Calculated properties

According to PET-OMAD-S (machine-learned potential), rhombohedral In4Ga3P5As2 (space group R3m) has an elastic constant C44 of 29.47 GPa, a Poisson's ratio (Hill average) of 0.280, a Vickers hardness (empirical estimate) of 5.074 GPa, a longitudinal speed of sound in a polycrystal of 4.771 km/s, a transverse speed of sound in a polycrystal of 2.638 km/s and an elastic Debye temperature of 303.8 K. At the MACE-MPA-0 (machine-learned potential) level, hexagonal Hf3Cr2Al3 (space group P63/mcm) shows an elastic constant C44 of 56.72 GPa, a Poisson's ratio (Hill average) of 0.298, a longitudinal speed of sound in a polycrystal of 4.736 km/s, a transverse speed of sound in a polycrystal of 2.539 km/s and an elastic Debye temperature of 328.9 K. According to MACE-MPA-0 (machine-learned potential), tetragonal TiCoCuAl (space group P4mm) (remark: doubtful: it relaxed to a cell whose proportions differ from the given one's by over 8%) has an elastic constant C44 of 80.09 GPa, a Poisson's ratio (Hill average) of 0.338, a longitudinal speed of sound in a polycrystal of 5.848 km/s, a transverse speed of sound in a polycrystal of 2.890 km/s and an elastic Debye temperature of 409.8 K. At the PET-OMat-S (machine-learned potential) level, ZrB2 (space group P6/mmm) (on the lattice of TaB2) shows an elastic constant C44 of 361.7 GPa, a Poisson's ratio (Hill average) of 0.173, a longitudinal speed of sound in a polycrystal of 10.49 km/s, a transverse speed of sound in a polycrystal of 6.595 km/s and an elastic Debye temperature of 1031 K. Experimentally, unstrained ZrB2 (P6/mmm) has a C44 of 247.5 GPa (single crystal, 300 K), a Poisson's ratio of 0.144 (298 K) and a Debye temperature of 585 K (calorimetric, low temperature, acoustic modes only convention, low-temperature heat capacity). According to SevenNet-l3i5+D3(BJ) (machine-learned potential), RbLiClBr (space group R3m) has an elastic constant C44 of 14.13 GPa. At the MACE-MPA-0 (machine-learned potential) level, chalcopyrite MgSnAs2 shows an elastic constant C44 of 22.29 GPa, a Poisson's ratio (Hill average) of 0.361, a longitudinal speed of sound in a polycrystal of 4.180 km/s, a transverse speed of sound in a polycrystal of 1.947 km/s and an elastic Debye temperature of 213.8 K. At the PET-OMat-S (machine-learned potential) level, HfTiNbN3 (space group I4mm) shows an elastic constant C44 of 71.15 GPa, a Poisson's ratio (Hill average) of 0.301, a longitudinal speed of sound in a polycrystal of 6.759 km/s, a transverse speed of sound in a polycrystal of 3.606 km/s and an elastic Debye temperature of 540.5 K. At the PET-OMat-S (machine-learned potential) level, Mg2Cd2TeSe3 (space group R3m) shows an elastic constant C44 of 12.47 GPa, a Poisson's ratio (Hill average) of 0.343, a longitudinal speed of sound in a polycrystal of 3.714 km/s, a transverse speed of sound in a polycrystal of 1.817 km/s and an elastic Debye temperature of 195.3 K. According to MACE-MPA-0 (machine-learned potential), tetragonal WSO6 (space group P4/mmm) has an elastic constant C44 of 87.56 GPa, a Poisson's ratio (Hill average) of 0.234, a longitudinal speed of sound in a polycrystal of 8.506 km/s, a transverse speed of sound in a polycrystal of 5.013 km/s and an elastic Debye temperature of 727.5 K. At the DFT-PBE level, TaAs (space group I41md) shows an elastic constant C44 of 86.63 GPa. According to SevenNet-0 (machine-learned potential), Li2HfWO6 (space group R3) has an elastic constant C44 of 87.25 GPa, a Poisson's ratio (Hill average) of 0.244, a longitudinal speed of sound in a polycrystal of 5.559 km/s, a transverse speed of sound in a polycrystal of 3.237 km/s and an elastic Debye temperature of 479.8 K. At the PET-OMAD-S (machine-learned potential) level, trigonal CSi5 (space group P3m1) shows an elastic constant C44 of 52.28 GPa. According to SevenNet-l3i5 (machine-learned potential), hexagonal cadmium(II) selenide has an elastic constant C44 of 11.62 GPa. In the lab, CdSe (P63mc) shows a C44 of 13.4 GPa (hexagonal, single crystal, 298 K). According to PET-OMAD-S (machine-learned potential), hexagonal W4AlC3 (space group P63/mmc) has an elastic constant C44 of 120.6 GPa. At the PET-MAD-S 1.6 (machine-learned potential) level, tetragonal LiZnPSe4 (space group I-4) shows an elastic constant C44 of 22.51 GPa, a Poisson's ratio (Hill average) of 0.266, a longitudinal speed of sound in a polycrystal of 3.498 km/s, a transverse speed of sound in a polycrystal of 1.974 km/s and an elastic Debye temperature of 223.8 K. At the MACE-MPA-0 (machine-learned potential) level, tetragonal KLaNb2O6 (space group P4/mmm) shows an elastic constant C44 of 46.55 GPa.